Simulation summary

VSn2SSe5 in P3m1 was studied in PBEsol+DMFT, where its calculated band-gap energy equals 0.00 eV.
Within PBEsol, rhombohedral Nb6Zn7 in No. 166 is found to have a heat of formation of -0.17 eV atom⁻¹.
monoclinic Sr2Cu2HfSe5 in No. 12 was studied in PET-OMat-S (machine-learned potential), where its shear modulus (VRH average) equals 23.99 GPa, its VRH Young's modulus equals 61.38 GPa, its Poisson's ratio (Hill) equals 0.279, its longitudinal sound speed in the polycrystalline material equals 3.569 km s⁻¹, its S-wave velocity of the polycrystalline material equals 1.975 km s⁻¹ and its elastic-constant Debye temperature T_D equals 228.2 K.
cubic LaMn7O12 (6 GPa) was studied in r2SCAN, where its D(E) averaged from about 0.4 eV below to about 0.4 eV above E_F equals 0.156 states/eV per atom, its spin polarization near the Fermi level equals 99.39 % and its largest atomic spin magnetic moment equals 3.895 μ_B. Experimentally, LaMn7O12 (C2/m) has an ordered moment of 3.86 μB (for Mn, the largest, on the A-site manganese, at 1.5 K, by neutron diffraction, on a powder).
Within HSE06, trigonal Rh4NiPt5 in No. 156 is found to have a net magnetic moment μ of 0.99 μB/atom.
Within PBEsol, orthorhombic GeZrF6 in No. 67 is found to have an energy at which optical absorption first reaches 10 per micrometre of 5.307 eV, a spectral reflectance at 589 nm of 8.424 %, a real part of the complex refractive index at 589 nm of 1.818, an extinction coefficient at 589 nm of 0.000, a real part of the complex refractive index at 193 nm of 1.802 and an extinction coefficient at 193 nm of 0.546.
Within HSE06, tetragonal ZrPd5Ga in No. 123 (uniaxial [001] strain of -2%) is found to have an average volume per atom of 16.0 Å^3/atom.
orthorhombic Ru3Ni2GeSi4 in No. 38 was studied in GAM, where its average volume per atom equals 11.8 Å^3/atom.
Within PBEsol, rhombohedral C6Ge3Si5 in No. 160 is found to have a heat of formation of 0.40 eV atom⁻¹.
Within r2SCAN, AuAg in Pm-3m is found to have a D(E) averaged from about 0.2 eV below to about 0.2 eV above E_F of 0.264 states/eV per atom and a total energy with respect to the I41/amd structure of 47.55 meV atom⁻¹.
rhombohedral V2WFe2 in No. 166 was studied in MACE-MPA-0 (machine-learned potential), where its shear modulus (VRH average) equals 77.97 GPa, its VRH Young's modulus equals 206.5 GPa, its c11 equals 332.4 GPa, its c12 equals 172.2 GPa, its c13 equals 132.3 GPa and its c33 equals 252.3 GPa.
trigonal LaHfNbO6 in No. 149 was studied in HSE12s, where its calculated direct band gap equals 5.655 eV.
tetragonal AuAlSe2 in No. 122 was studied in PET-MAD-S 1.6 (machine-learned potential), where its average volume per atom equals 24.1 Å^3/atom.
TaNb2TiCo8 in P3m1 was studied in r2SCAN (remark: doubtful), where its theoretical density equals 9.569 g/cm^3, its average nearest-neighbour interatomic distance equals 2.487 Å, its cell parameter a equals 4.779 Å, its lattice parameter c equals 7.773 Å and its average of the 16 shortest interatomic distances from the Ti site equals 2.822 Å.
monoclinic Ni5Ge in No. 12 was studied in r2SCAN, where its theoretical density equals 9.319 g/cm^3, its average nearest-neighbour interatomic distance equals 2.468 Å, its cell parameter a equals 4.994 Å, its b-axis lattice constant equals 6.921 Å, its lattice parameter c equals 7.549 Å and its lattice angle β of the conventional cell equals 90.01 degrees.
Within PBEsol, Cs3Na2Cl3IBr in I-4m2 is found to have a heat of formation of -1.75 eV atom⁻¹.